How well do first-principles methods describe Pr2Te4O11 (C2/c)?

Volume
- calculated, AM05: 15.68 Å³/atom
- calculated, revPBE+D3: 15.44 Å³/atom
- calculated, revTPSS: 15.51 Å³/atom
- calculated, r2SCAN+rVV10: 15.32 Å³/atom
- calculated, DFT-r2SCAN: 15.74 Å³/atom
- calculated, HSE06+D3: 14.98 Å³/atom
- calculated, DFT-HSE06: 15.95 Å³/atom
- calculated, DFT-PBE: 16.36 Å³/atom
- calculated, DFT (LDA): 14.62 Å³/atom
- calculated, DFT-PBEsol: 15.24 Å³/atom
- calculated, PBE0: 15.9 Å³/atom
- calculated, B3LYP: 16.78 Å³/atom
- calculated, optB86b-vdW: 15.41 Å³/atom
- calculated, rev-vdW-DF2: 15.48 Å³/atom
- expt.: 14.89 Å³/atom (diffraction)
- expt.: 15.30 Å³/atom (diffraction)